Computed values

formula, space group, system, method, remark, result, measured
In₃Ga₅P₅As₃, "Pmm2, orthorhombic", -, HSE06, doubtful, refractive index at 193 nm 1.774, -
MnFe₈Pt₂Pd, "Amm2, orthorhombic", +6.75% shear deformation between [001] and [010], r2SCAN+rVV10, "not the ground state; doubtful: the cells may differ in a second way, such as a distortion that only some of them made, so their differences needn't come from the stated change", density of states within about 0.4 eV of the Fermi level 0.667 states/eV per atom, -
K₂Mg₂SbBi, "P4mm, tetragonal", -, BLYP, -, energy of formation -0.64 eV per atom, -
Zn₈S₆TeSe, "Pm, monoclinic", -, HSE06, -, onset of strong absorption (10 per μm) 4.378 eV; reflectance at 589 nm 17.85 %; refractive index at 589 nm 2.463; extinction coefficient at 589 nm 0.000; refractive index at 193 nm 2.869; extinction coefficient at 193 nm 1.755, -
HfTa₂CrC₄, "C2/m, monoclinic", -, HSE06, -, net moment 0.30 μB per atom, -
SrCaInN, "Cmcm, orthorhombic", -, SOGGA, -, density of states within about 0.2 eV of the Fermi level 0.316 states/eV per atom, -
Ti2WCN2, I4mm, at 8 GPa, HSE06, -, density of states within about 0.4 eV of the Fermi level 0.286 states/eV per atom, -
Nb3Co2Rh, Cm, -, optPBE-vdW, -, volume 14.8 Å³ per atom, -
LiSmPd₂P₂, "P-3m1, trigonal", -1.2% [1-100] uniaxial strain, PBEsol, -, net moment 0.92 μB per atom, -
ScHfNO2, I212121, -, r2SCAN, -, energy of formation -3.06 eV per atom, -
CTe₂, "Pnma, orthorhombic", -, PBEsol, -, hole mass (harmonic mean over directions) 0.582 m_e, -
LaScO3, P3m1, -, HSE06, -, theoretical band gap 5.18 eV, LaScO3 (Pnma): band gap = 6.0 eV (onset of optical conductivity)
Sr₂SbTaO₆, "C2/m, monoclinic", at 6 gigapascals, PBEsol, -, volume 13.6 Å³ per atom, -
C₃₀H₃₆Br₂N₂O₄, "P-1, triclinic", at 0.5 gigapascals, r2SCAN+D3(BJ), without LO-TO splitting, top optical phonon 3206 cm⁻¹, -
V₃Ta₂Al, "P4/mmm, tetragonal", -, HSE06, -, energy of formation -0.09 eV per atom, -
NiAu₅Ag₂, "I4/mmm, tetragonal", -, PBEsol, -, density 16.28 g/cm³; mean distance to the nearest neighbour 2.795 Å; lattice constant a 3.993 Å; lattice constant c 16.11 Å; mean distance from the Ni site to its 12 nearest neighbours 2.798 Å, -
YCr₂Ge₂, "I4/mmm, tetragonal", -, AM05, doubtful: it includes the strain energy of another functional's geometry, energy of formation -0.33 eV per atom, -
Cr₃Se₄, "P-1, triclinic", (001) plane strained biaxially by -1.5%, PBEsol, -, longest distance from Cr to its first shell of neighbours 2.580 Å; strain normal to the (001) plane 1.304 %, -
ScNiAl₂, "Cmcm, orthorhombic", +1.2% [100] uniaxial strain, r2SCAN, -, reflectance at 589 nm 54.11 %; refractive index at 589 nm 2.917; extinction coefficient at 589 nm 3.175; refractive index at 193 nm 1.338; extinction coefficient at 193 nm 2.421, -
C₅H₈NO₃PS, "P2₁/c, monoclinic", -, rVV10, doubtful, hole mass (harmonic mean over directions) 5.072 m_e, -
ScInN2, R-3m, -, r2SCAN, -, mean electron mass 0.73 electron masses, -
Zn₂Cd₃SeTe₄, "Cm, monoclinic", -, PBEsol, -, theoretical band gap 0.73 eV, -
CS₁₄, "R-3m, rhombohedral", at 2 gigapascals, HSE06+D3, -, change in volume -16.60 %, -
ZrNbSe2Te2, P-3m1, -, OFR2, -, theoretical band gap 0.00 eV, -